At the r2SCAN+rVV10 level, orthorhombic BaZnOS (space group Cmcm, No. 63) shows a cohesive energy of 4.55 eV per atom.
At the r2SCANh level, monoclinic Bi7O5F11 (space group C2, No. 5) shows a formation energy of -2.18 eV/atom.
At the r2SCANh level, alpha-NbO2 (space group I41/a, No. 88) shows a Debye temperature of 597 K. In experiments on NbO2 (I41/a), the Debye temperature is 597.1 K (tetragonal, 298 K, from elastic constants, Hill average from single-crystal constants, ultrasonic pulse).
According to revPBE+D3, HoPO4 (space group I41/amd) has a volume of 11.9 Å³/atom. When it is measured, the volume is 11.86 Å³/atom (diffraction).
At the SCAN level, tetragonal RuIn3 (space group P42/mnm, No. 136) shows a formation energy of -0.26 eV/atom.
At the B3LYP level, spinel CdCr2Se4 (space group Fd-3m, No. 227) shows an electronic permittivity of 8.96. As measured, it has an electronic permittivity of 9 (spinel, 300 K).
According to BLYP, rock-salt SrSe (space group Fm-3m) has a TO phonon at Γ of 117 cm⁻¹. Experimentally, it has a zone-centre TO phonon of 141 cm⁻¹.
According to HSEsol, orthorhombic TlTaS3 (space group Pnma, No. 62) has a formation energy of -0.90 eV/atom.
At the B3LYP level, orthorhombic HgSO4 (space group Pmn21, No. 31) shows a volume of 13.7 Å³/atom. As measured, it has a volume of 12.59 Å³/atom (diffraction).
According to DFT-PBEsol, vulcanite CuTe (space group Pmmn, No. 59) has a longitudinal speed of sound of 2.61 km/s, a transverse speed of sound of 1.51 km/s and a Debye temperature of 172 K.
According to DFT-PBEsol, orthorhombic Na2ZnSn2S6 (space group Fdd2, No. 43) has a formation energy of -0.71 eV/atom.
According to DFT-r2SCAN, skutterudite CeOs4P12 has an elastic constant C33 of 367 GPa, an elastic constant C44 of 129 GPa and an elastic constant C66 of 129 GPa.